DFT results

chalcopyrite ZnSiAs2 (I-42d), at 1 GPa by HSE06 => theoretical Eg (direct) 1.773 eV; vs experiment: ZnSiAs2 (chalcopyrite, I-42d) at ambient pressure: smallest direct gap = 2.12 eV (300 K, A transition, pseudodirect material)
Sr₂CuO₄ (I4/mmm) by r2SCAN => cell volume per atom 13.0 Å³/atom
Co₂NiGe₂ (R3m), +1.6% uniaxial strain along [11-20], other dimensions held by AM05 => electronic DOS in a window of about ±0.2 eV centered on the Fermi energy 0.524 states/eV per atom
Ga₂Al₂TeSe₅ (P1) by PBEsol => electron effective mass 0.22 m_0
Cs₂GeCl₂I₂ (I4/mmm) by r2SCAN => lowest q = 0 optical phonon frequency ν_opt (minus sign if imaginary) -164.8 cm^-1, ⟨ε∞⟩ 4.110, zero-frequency electronic refractive index (directional average) 2.027
NiCuTe (F-43m) by WC => formation enthalpy -0.11 eV atom⁻¹
MgNi₃S₄ (P4̄3m), +4.5% shear strain between [001] and [110] by PBEsol+DMFT => largest lasting magnetic moment of any d shell in the paramagnetic regime 0.210 μ_B, largest instantaneous d-shell magnetic moment 1.108 μ_B, quasiparticle mass enhancement 1/Z 1.504
Zr2Nb2AlGa (Cmcm) by AM05 (remark: doubtful: it includes the strain energy of another functional's geometry) => formation enthalpy -0.37 eV atom⁻¹
Zr₃HfCN₃ (Amm2) by PET-MAD-S 1.6 (machine-learned potential) => lowest q = 0 optical phonon frequency ν_opt (minus sign if imaginary) 121.9 cm^-1
Ag₂HfSe₃ (Imm2) by LDA (remark: doubtful) => electron effective mass 0.26 m_0
RbLiAg₂Te₂ (P3̄m1) by vdW-DF3-opt2 => cell volume per atom 27.4 Å³/atom
Mg₂Cu (P6₃/mmc) by MS1 => formation enthalpy -0.05 eV atom⁻¹; vs experiment: Mg2Cu (Fddd): formation enthalpy = -29.41 kJ/mol (calorimetry)